First-principles data

* demicheleite-(Cl) (BiSCl) (Pnma): HSE06 theoretical E_g^dir 2.68 eV [expt.: band gap = 1.9 eV (powder)]
* Rb2Sn2S3 (I213): r2SCAN+rVV10 atomic volume 35.1 A^3/atom
* K2WF7 (P21): r2SCAN+U (remark: the magnetic order is undecided) maximum on-site magnetic moment 0.48 μB, μ_0M 0.06 T, energy by which FM order is favored over the best competing order 0.0 meV per magnetic atom
* BaZnBr4 (P-421c): r2SCAN+rVV10 density ρ 4.42 g/cc, formation energy with respect to competing phases 18 meV atom⁻¹, energy of cohesion 3.41 eV per atom